First-principles data

Task: estimate the rVV10 result for MoReSe4 (P-6m2) (on the lattice of MoReS4).
Answer: D(EF) 0.506 states/eV per atom

As measured, FeAl (Pm-3m) has a volume of 12.32 Å³/atom (diffraction).
Task: estimate the GGA-PBE result for FeAl (Pm-3m).
Answer: volume 11.9 Å³/atom

Q: What does PET-OMat-S (machine-learned potential) give for Pb2SnSeTe2 (P-3m1)?
A: The Hill shear modulus is 20.13 GPa, the VRH Young's modulus is 51.89 GPa, the elastic stiffness constant C11 is 66.69 GPa, the elastic stiffness constant C12 is 22.23 GPa, the elastic stiffness constant C13 is 34.01 GPa and the elastic stiffness constant C33 is 55.37 GPa.

Q: What does revPBE give for WMoGeSi3 (Cm) (+3% biaxial strain in the (001) plane, other dimensions held)?
A: The DOS near EF (about ±0.2 eV) is 0.148 states/eV per atom.

Task: estimate the GGA-PBE result for Ta3Nb3As2P4 (Cm) (-1% biaxial strain in the (001) plane).
Answer: DOS near EF (about ±0.4 eV) 0.234 states/eV per atom, strain energy 3.116 meV atom⁻¹ and average in-plane stress (tensile positive) -2.937 GPa

Q: What does GGA-PBE give for TmCo12B6 (R-3m)?
A: The volume is 9.8 Å³/atom.

Q: What does rev-vdW-DF2 give for AlBNAs (P3m1)?
A: The volume is 14.0 Å³/atom.

Task: estimate the LDA result for a 2D sheet of hafnium disulfide.
Answer: calculated direct gap Eg,dir 1.886 eV

Q: What does GGA-PBEsol give for CeIr3 (R-3m) (remark: doubtful: the average over energy may be far from the value at the Fermi level itself, and can even change the other way)?
A: The DOS near EF (about ±0.4 eV) is 1.498 states/eV per atom.

Q: What does GGA-PBEsol give for Co4OsN4 (P-43m) (remark: doubtful)?
A: The DOS near EF (about ±0.2 eV) is 0.570 states/eV per atom.

Q: What does r²SCAN give for Si2CGe (P3m1)?
A: The volume is 15.2 Å³/atom.

Q: What does GGA-PBEsol give for ordered Sn0.25Ge0.25Si0.5O2 (Pm) (+0.8% uniaxial strain along [001])?
A: The calculated energy band gap is 2.26 eV.

Task: estimate the HSE result for MgY2Se4 (P-6m2).
Answer: calculated direct gap Eg,dir 2.422 eV

Q: What does r²SCAN give for Ca2OF2 (Cmmm) (at 1.5 GPa)?
A: The effective mass of electrons is 0.65 mₑ.

Q: What does LDA give for α-NiS (P63/mmc) (+1% biaxial strain in the (0001) plane) (remark: doubtful)?
A: The average in-plane stress (tensile positive) is 2.809 GPa.

Task: estimate the GGA-PBEsol result for α-quartz-type gallium arsenate (P3_121) (-1.6% uniaxial strain along [11-20]).
Answer: effective mass of electrons 0.42 mₑ

Task: estimate the MACE-MPA-0+D3(BJ) (machine-learned potential) result for scandium tantalate (Cmmm).
Answer: Hill shear modulus 88.99 GPa and VRH Young's modulus 232.2 GPa

Q: What does LDA give for B2 AuZn (Pm-3m) (+1.5% shear strain between [001] and [110])?
A: The DOS near EF (about ±0.2 eV) is 0.228 states/eV per atom, the avg. Fermi velocity vF is 15.32 10⁵ m/s, the strain energy is 0.725 meV atom⁻¹ and the shear stress is 0.984 GPa.

Q: What does optB86b-vdW give for HfTa3C4 (Pmmm)?
A: The calculated energy band gap is 0.00 eV.

Q: What does GGA-PBEsol give for Sr2SbTaO6 (P4/mmm) (at 8 GPa)?
A: The volume is 13.6 Å³/atom.

Task: estimate the SevenNet-0 (machine-learned potential) result for CaF2-type cobalt disilicide (+1% uniaxial strain along [111]).
Answer: strain energy 0.200 meV atom⁻¹ and uniaxial stress σ (positive in tension) 0.463 GPa

Task: estimate the r²SCAN result for Cs4As3Cl3 (Cm).
Answer: minimum distance from Cl to its nearest neighbors 3.315 Å and maximum distance from Cl to its first-shell neighbors 3.624 Å

Q: What does r²SCAN give for MgOsO3 (R-3)?
A: The DOS near EF (about ±0.2 eV) is 0.405 states/eV per atom, the degree of spin polarisation around EF is 81.42 % and the maximum site-projected spin moment is 0.863 Bohr magnetons.

Task: estimate the MACE-MPA-0 (machine-learned potential) result for Mo2CrN3 (R-3).
Answer: formation energy per atom -0.41 eV/atom

Q: What does r²SCAN give for ordered Hf0.5Zr0.5Si0.5Ge0.5 (Pm) (+1% biaxial strain in the (001) plane)?
A: The maximum distance from Zr to its first-shell neighbors is 3.064 Å and the out-of-plane strain ε⊥ for the (001) orientation is -0.888 %.

Task: estimate the GGA-PBE result for Ba3TaTi2O9 (P4/mmm).
Answer: a 4.066 Å, c-axis length 12.29 Å, volumetric mass density 6.802 g/cc and mean nearest-neighbour (NN) spacing 2.172 Å

Task: estimate the PBE+D3(BJ) result for TaMoS4 (C2/m) (+3% uniaxial strain along [010]).
Answer: volume 18.3 Å³/atom

Task: estimate the r²SCAN result for InAlO3 (Pm-3m).
Answer: formation energy per atom -2.08 eV/atom

Q: What does LDA give for Ti3Mn3InBi (Amm2)?
A: The calculated energy band gap is 0.00 eV.

Q: What does r²SCAN+rVV10 give for Ta2WCN2 (Pm) (+3.6% uniaxial strain along [001], other dimensions held)?
A: The DOS near EF (about ±0.2 eV) is 0.140 states/eV per atom.

Q: What does HSE06@PBE give for Mg2OsH6 (Fm-3m)?
A: The calculated direct gap Eg,dir is 4.628 eV.

Task: estimate the rigid-ion Morse (force field) result for SrFe2TiO6 (P4/mmm).
Answer: frequency of the lowest Γ-point optical mode (negative values denote imaginary frequencies) -258.1 1/cm